Computed values

With PBEsol+DMFT, we obtain for orthorhombic RuCrP2 [Pmc21] a computed band gap of 0.00 eV.

With r2SCAN+rVV10, we obtain for a neutral Zr-on-Si antisite defect (Zr_Si) (site 2 of 3) in tetragonal Zr2PtNi3Si4 [P-4m2] (40-site supercell, all Δμ = 0 relative to the elemental phases) (remark: doubtful: it includes the strain energy of another functional's geometry) a formation energy of 2.15 eV.

With DFT (PBEsol), we obtain for an orthorhombic LaPSe(110) slab [Pnma] (10.3-Å-thick slab) an ionization potential of 3.80 eV.

With r2SCAN+D3(BJ), we obtain for Mg substituting for Hf (Mg_Hf) in monoclinic HfO2 (site fraction 1/8) a net spin moment of the cell of 2 μB and a largest spin moment on one atom of 0.615 μB.

Calculations on λ-MnO2 with HSE06 hybrid DFT (remark: not the ground state) yield a volume of 10.8 Å³ per atom. Experimentally, MnO2 (P42/mnm) has a volume of 9.26 Å³/atom (diffraction).

With r2SCAN meta-GGA, we obtain for IrIn6Se2S [P1] a formation energy of -0.41 eV per atom.

With HISS, we obtain for the (010) surface of Ga5PAs2Sb2 [Cm] (8.2 Å film) an electron affinity of 3.78 eV.

With PBEsol+DMFT, we obtain for CrTi2ZrN4 [I4/mmm] a largest lasting moment of a d shell in the paramagnet of 2.658 μB and a largest instantaneous moment of a d shell of 2.996 μB.

Calculations on Y2NiP [Amm2] with WC (remark: doubtful: it includes the strain energy of another functional's geometry) yield a formation energy of -1.02 eV per atom.

Calculations on a neutral Al-on-Ga antisite defect (Al_Ga) in orthorhombic InGa2Al5N8 [C222] (32-site supercell, all Δμ = 0 relative to the elemental phases) with r2SCAN meta-GGA yield a formation energy of -1.96 eV.

With HSE06 hybrid DFT, we obtain for a neutral B interstitial (B_i) in monoclinic YPd6Cu6 [C2/m] (26-site supercell, all Δμ = 0 relative to the elemental phases) (remark: doubtful: it includes the strain energy of another functional's geometry) a formation energy of 0.44 eV.

With DFT-LDA, we obtain for the (110) surface of YHf4Ru5 [P4/mmm] (6.9 Å film) a work function of 4.15 eV.